Computed values

PET-OMAD-S (machine-learned potential) predicts that trigonal Mg<sub>2</sub>Y<sub>2</sub>LuIn (P-3m1) ((0001) plane strained biaxially by +1.5%) has a volume per atom of 26 Å3/atom.
HSE06 hybrid DFT predicts that tetragonal ordered HgS<sub>0.25</sub>Se<sub>0.25</sub>Te<sub>0.5</sub> (I-42m) (ε_[110] = +1.2%, uniaxial) has a volume per atom of 32 Å3/atom.
r2SCAN meta-GGA gives hexagonal NbAgRu (P6<sub>3</sub>/mmc) a volume per atom of 16 Å3/atom.
DFT (PBEsol) gives La2Y3Ta2O12 (C2/m) a volume per atom of 14 Å3/atom.
GAM gives SnGeSi6 (Cm) a volume per atom of 22 Å3/atom.
r2SCAN meta-GGA predicts that trigonal InSnSb (P3m1) has a volume per atom of 29 Å3/atom.
DFT (PBEsol) predicts that orthorhombic YAu (Cmcm) has a volume per atom of 23 Å3/atom. Measurements on YAu (Pm-3m) find a volume of 22.54 Å³/atom (diffraction).
PET-MAD-S 1.6 (machine-learned potential) gives tetragonal PtCuAgZn (P4mm) a volume per atom of 14 Å3/atom.
DFT (PBEsol) predicts that tetragonal ZnBe<sub>4</sub>Se<sub>2</sub>Te<sub>3</sub> (I-4m2) has a volume per atom of 21 Å3/atom.
DFT (PBEsol) predicts that orthorhombic TiTe (titanium monotelluride) (Pnma) has a volume per atom of 21 Å3/atom. As measured, TiTe (P63/mmc) has a volume of 20.34 Å³/atom (diffraction).
r2SCAN meta-GGA predicts that orthorhombic AgAlSeS (I2<sub>1</sub>2<sub>1</sub>2<sub>1</sub>) has a volume per atom of 23 Å3/atom.
HSE06 hybrid DFT predicts that tetragonal BSi<sub>2</sub>As (I-42d) has a volume per atom of 16 Å3/atom.